LaCoGe3 (I4mm): calculated and measured properties

Lattice constant a
- calculated, DFT-LDA: 4.268 Å
- calculated, RPBE: 4.4 Å
- calculated, r2SCAN0: 4.343 Å
- calculated, revTPSS: 4.31 Å
- calculated, HSEsol: 4.284 Å
- calculated, optB86b-vdW: 4.339 Å
- calculated, DFT (PBE): 4.366 Å
- calculated, rev-vdW-DF2: 4.346 Å
- calculated, HSE06+D3: 4.254 Å
- calculated, vdW-DF-cx: 4.313 Å
- calculated, r2SCAN meta-GGA: 4.342 Å
- calculated, PBE0: 4.317 Å
- calculated, HSE06 hybrid DFT: 4.325 Å
- calculated, DFT (PBEsol): 4.302 Å
- lab: 4.351 Å (tetragonal BaNiSn3 type, 300 K, powder X-ray diffraction)
- lab: 4.35 Å (diffraction)